Within PET-OMat-S (machine-learned potential), In₂Ga₃AsSb₄ in #8 is found to have a bulk modulus B of 43 GPa.
The (010) surface plane of InGaN₂ in #26 (5.9-Å-thick slab) was studied in PBEsol, where its calculated bandgap equals 0.9 eV. As measured, In0.5Ga0.5N (alloy, wurtzite, P63mc) has a band gap of 1.75 eV (film, 295 K, optical absorption).
perovskite BaZrS₃ in #62 was studied in MACE-MPA-0 (machine-learned potential), where its volume per atom equals 25 Å³ per atom.
Within SCAN, Fe₃W in #225 (remark: doubtful: it includes the strain energy of another functional's geometry) is found to have a mixing enthalpy (reference states: W and Fe, both in space group Im3̄m) of 32.15 meV per atom.
Within PBE, IrPtGe2 in Pmc21 is found to have a lattice parameter a of 3.718 angstrom, a length of lattice vector b of 6.273 angstrom, a lattice parameter c of 5.601 angstrom, a ρ_calc of 13.54 g/cm³, a mean nearest-neighbor separation of 2.490 angstrom and a shortest interatomic distance d_min of 2.489 angstrom.
Within PBE+D3(BJ), the (110) surface plane of KNaLi₂Te₂ in #51 (7.0-Å-thick slab) is found to have a calculated bandgap of 1.8 eV.
Within PBE, CuPd₅P₂As₂ in #42 is found to have a mean density of states in a window of roughly ±0.4 eV centred on E_F of 0.629 states/eV per atom and an excess enthalpy over a mechanical mixture of Pmm2 Cu₃PAs and Pmm2 Pd₃PAs of 6.467 meV per atom.
Within r2SCAN, Ge substituting for As (4-fold site) in As2PN5 in Cm (12.5% Ge) is found to have a lattice parameter a of 14.26 angstrom, a length of lattice vector b of 2.759 angstrom, a lattice parameter c of 4.589 angstrom, a ⟨d_NN⟩ (dopant site, 4-fold coordination) of 1.817 angstrom and a relative variation of the volume per atom of 0.513 %.